Calculated properties

When manganous sulfide (P6₃/mmc) (pressurized to 2 GPa) is calculated with MACE-MPA-0 (machine-learned potential), the average volume per atom is 15.1 Å^3/atom. When MnS (F-43m) at ambient pressure is measured, the volume is 21.95 Å³/atom (diffraction).
We ran GGA-PBEsol on V2H (C2/m) (+2% biaxial strain in the (001) plane) and found that its average volume per atom is 9.5 Å^3/atom.
When CoNiTi2O6 (R3) (+3.6% uniaxial strain along [0001]) is calculated with PET-OMat-S (machine-learned potential) (remark: not the ground state), the average volume per atom is 10.7 Å^3/atom.
When TeO3 (R-3c) (-4.5% biaxial strain in the (0001) plane) is calculated with GGA-PBEsol, the average volume per atom is 11.0 Å^3/atom. As measured, unstrained TeO3 (R-3c) has a volume of 11.35 Å³/atom (diffraction).
We ran EAM (force field) on Fe4Co3Ni (P4/mmm) (+1% uniaxial strain along [110]) and found that its average volume per atom is 11.4 Å^3/atom.
When rutile-type rhodium(IV) oxide is calculated with LDA, the average volume per atom is 10.0 Å^3/atom.
When AlPtRhFe (Pmmm) (pressurized to 1.5 GPa) is calculated with PET-OMat-S (machine-learned potential), the average volume per atom is 13.9 Å^3/atom.
We ran MEAM (force field) on Mn2FeNi (P4mm) and found that its average volume per atom is 12.0 Å^3/atom.
When TiSnPb₂O₆ (R3m) is calculated with GGA-PBEsol, the average volume per atom is 13.0 Å^3/atom.
When Ni₄GeSi₃ (R3) (-0.5% (112̄0) biaxial strain) is calculated with RPBE, the average volume per atom is 12.2 Å^3/atom.
When Pd₈GeSi₃ (Pm) is calculated with PET-OMat-S (machine-learned potential), the average volume per atom is 14.7 Å^3/atom.
We ran r²SCAN on BiIn₂Ni₆Sb (Pmm2) (+1% (100) biaxial strain) and found that its average volume per atom is 16.0 Å^3/atom.
We ran GGA-PBE on Sn₆Fe₂MnLu₃ (Cmmm) and found that its average volume per atom is 21.1 Å^3/atom.
We ran MACE-MPA-0 (machine-learned potential) on barium carbonate (R32) and found that its average volume per atom is 17.6 Å^3/atom. Experimentally, BaCO3 (Pnma) has a volume of 15.22 Å³/atom (diffraction).
We ran PET-OMAD-S (machine-learned potential) on Cd₄P₂Se (P6̄m2) and found that its average volume per atom is 27.0 Å^3/atom.
We ran MACE-MPA-0+D3(BJ) (machine-learned potential) on Pb2ZrTiO6 (Amm2) and found that its average volume per atom is 14.0 Å^3/atom.
We ran PBE+D3 on LiLuH₂F₂ (R3m) (pressurized to 8 GPa) and found that its average volume per atom is 10.4 Å^3/atom.
When Ga₃InSb₄ (R3m) is calculated with GGA-PBE, the average volume per atom is 31.7 Å^3/atom.
We ran PET-MAD-S 1.6 (machine-learned potential) on Cu₄ScY₃ (Im3̄m) (-3% (001) biaxial strain) and found that its average volume per atom is 19.2 Å^3/atom.
We ran GGA-PBEsol on lanthanum yttriate (P3m1) (+1% (0001) biaxial strain) and found that its average volume per atom is 14.7 Å^3/atom.
We ran GGA-PBEsol on C-type lutetium disilicate and found that its average volume per atom is 12.6 Å^3/atom. Experimentally, it has a volume of 12.51 Å³/atom (293 K, diffraction).
When ZrCrN2 (P-3m1) is calculated with r²SCAN (remark: not the ground state), the average volume per atom is 10.8 Å^3/atom.
We ran SevenNet-0 (machine-learned potential) on CuMg₄Se₅ (I4/mmm) and found that its average volume per atom is 20.4 Å^3/atom.
When TaHfSi₂ (Pmm2) (pressurized to 2.5 GPa) is calculated with MACE-MPA-0 (machine-learned potential), the average volume per atom is 16.3 Å^3/atom.
When OsZnSrO₄ (I4mm) is calculated with r²SCAN, the average volume per atom is 12.9 Å^3/atom.
We ran GGA-PBE on PdPt₂Si (P2₁/m) and found that its average volume per atom is 16.5 Å^3/atom.
We ran PET-OMat-S (machine-learned potential) on sodium lanthanum disulfide (R3̄m) and found that its average volume per atom is 25.8 Å^3/atom.
When TaBiPb₂O₆ (P4/mmm) (pressurized to 6 GPa) is calculated with CHGNet 0.3.0 (machine-learned potential), the average volume per atom is 14.9 Å^3/atom.
When niobium(IV) oxide (P6₃/mmc) is calculated with PBE+D3(BJ), the average volume per atom is 12.3 Å^3/atom. Experiment gives NbO2 (I41/a) a volume of 11.72 Å³/atom (diffraction).
We ran MACE-MPA-0 (machine-learned potential) on Pb2ZrRuO6 (P4/mmm) and found that its average volume per atom is 14.0 Å^3/atom.
We ran PET-OMat-S (machine-learned potential) on WNbGeSi₃ (Amm2) (+2.4% (100) biaxial strain) and found that its average volume per atom is 15.2 Å^3/atom.
We ran GGA-PBEsol on Pt3NiGe2Si2 (Pm) (+2% biaxial strain in the (100) plane) and found that its average volume per atom is 15.2 Å^3/atom.